Simulation summary

crystal; space group; system; theory; remark; result; measured
stannite Cu2HgS4Sn; -; aluminum-for-copper substitution (Al(Cu)), with 10% aluminum; HSE; -; "calculated widest band gap in the vicinity of the Fermi level 0.577 eV; calculated occupied-unoccupied gap 0.000 eV"; undoped Cu2HgS4Sn (I-42m): band gap = 0.9 eV (powder, diffuse reflectance)
AlB2InN4; Pmm2; neutral aluminum vacancy (V(Al)), 32-atom supercell; HSE; doubtful; calculated widest band gap in the vicinity of the Fermi level 1.376 eV; -
(100)-oriented AlMg2NaS4 surface; I-42m; 12.0 Å thick film; HISS; -; calculated E_g^dir 3.602 eV; -
GaInSn2; P4/mmm; cadmium-for-gallium substitution (Cd(Ga)), substitution level 1/8; r²SCAN; doubtful: the cells may differ in a second way, such as a distortion that only some of them made, so their differences needn't come from the stated change; average DOS within approximately ±0.4 eV of the Fermi level 0.449 states/eV per atom; -